Simulation summary

With rigid-ion Morse (force field), we obtain for ordered Ba0.5Sr0.5ZrO3 (space group Amm2) (under uniaxial strain of +1.5% in the [010] direction) (remark: doubtful) a V/N of 14.7 Å³ per atom.
With DFT (PBE), we obtain for Bi1 Co1 Te1 (space group P2/m) a shortest Bi–X distance (X in the first shell) of 2.654 Å and a first-shell Bi bond distance (max.) of 2.663 Å.
Calculations on Hg3 O6 S1 (space group P3_121) (-1.2% isotropic strain within the (0001) plane) with rev-vdW-DF2 yield a me* of 0.40 m0.
With vdW-DF-cx, we obtain for Cd3 O8 Sn3 Zn2 (space group P4mm) an electronic DOS in a window of about ±0.4 eV centered on the Fermi energy of 0.177 states/eV per atom.
With PET-OMAD-S (machine-learned potential), we obtain for C1 Hf3 N3 Zr1 (space group Pm) (under uniaxial strain of +2.4% in the [100] direction) an E_strained − E_unstrained of 8.846 meV atom⁻¹ and a σ (uniaxial, tension positive) of 10.12 GPa.
With PBE+D3(BJ), we obtain for Ga2TeSe (space group P-6m2) (at 4 GPa) a volume strain εV of -9.458 %.
Calculations on a 2D form of Mo1 Re1 S4 with DFT (PBE) yield a work function φ of 4.46 eV.
Calculations on Mn1 Nb1 O6 Ta1 (space group P4_2nm) with DFT (PBEsol) yield a V/N of 11.6 Å³ per atom.
Calculations on Ir2GeSi2 (space group I4/mmm) with DFT (PBEsol) yield a V/N of 15.8 Å³ per atom.
Experimentally, Cl1 F1 Pb1 (P4/nmm) has a volume of 20.32 Å³/atom (diffraction). Calculations on Cl1 F1 Pb1 (space group F-43m) with DFT-LDA yield a V/N of 21.9 Å³ per atom.
Calculations on Ag2Nb3S6Te (space group Amm2) (+3% biaxial strain in the (001) plane) with PET-OMAD-S (machine-learned potential) yield an E_strained − E_unstrained of 17.54 meV atom⁻¹ and a ⟨σ∥⟩ (tension positive) of 4.635 GPa.
With DFT (PBE), we obtain for Ge2NF (space group Pmn21) (remark: doubtful: it includes the strain energy of another functional's geometry) a formation energy per atom of -0.60 eV atom⁻¹.